First-principles data

crystal & symmetry & case & theory & remark & result \\
\hline
rutile HfO₂ & - & neutral oxygen vacancy defect (VO) & r2SCAN meta-GGA & - & change of the net moment by a vacancy 0.00 μB \\
Sc₆SbSe₅ & C2/m & - & r²SCAN+rVV10 & - & formation energy -1.7 eV per atom \\
(0001) Ti(CO₃)₂ surface & P3̄ & - & HSE06, as a correction to r²SCAN+rVV10 & - & ionisation energy by HSE06 at the most stable face 8.95 eV; electron affinity by HSE06 5.01 eV \\
In₃AsSe₂ & Immm & - & r2SCAN meta-GGA & - & density 6.60 g/cm³; energy above competing phases 107 meV/atom; cohesive energy 2.99 eV/atom; states at Fermi level 0.26 per eV per atom \\
Zr6ZnIn5 & Cmmm & (010) surface & r2SCAN meta-GGA & - & surface energy 1.3 J/m² \\
CaRhZn₂ & Pnma & neutral zinc vacancy defect (VZn) & r2SCAN meta-GGA & - & change of the net moment by a vacancy 0.00 μB \\
K₃Ta(O₂)₄ & I4̄2m & - & G0W0@r²SCAN, before the exciton & - & calculated band gap by G0W0, before the exciton 6.95 eV \\
Li2Mg3Cl8 & C2/m & - & r²SCAN+rVV10 & - & shear modulus 14 GPa; Young's modulus 37 GPa \\
(201) ZrB₄ surface & P4/mbm & - & r²SCAN+rVV10 & - & work function 4.2 eV \\
Ta₃Mo₂Os & Cmmm & - & RPBE & −1.75 eV on another face & adsorption energy of CO by RPBE -1.957 eV \\
Cd4GeS6 & Cc & - & r²SCAN+rVV10 & - & net magnetic moment 0.0 μB per atom \\
BiAlSe₃ & Ama2 & - & HSE06+D3 & - & volume 27 Å³ per atom \\
(112̄0) Mn₃Co₃Ga₂ surface & R3m & - & RPBE & on (11−20), next to Co and Mn & barrier to splitting gaseous N2 in RPBE 0.98 eV; transition-state energy for splitting N2 in RPBE 0.983 eV \\
(112̄0) InAlAs₂ surface & R3m & - & RPBE & relaxed again to a volume 10% larger than its try's & adsorption energy of H by RPBE 0.57 eV \\
(010) Ta₄Ga₂N surface & Pbam & - & r2SCAN meta-GGA & - & surface energy 2.2 J/m² \\
ZnWO₄ & P2/c & - & a hybrid's calculation of manganese's light (HSE06 ΔSCF on r²SCAN+U's structure, scaled to measurement) & - & energy of Mn²⁺'s emission 1.732 eV \\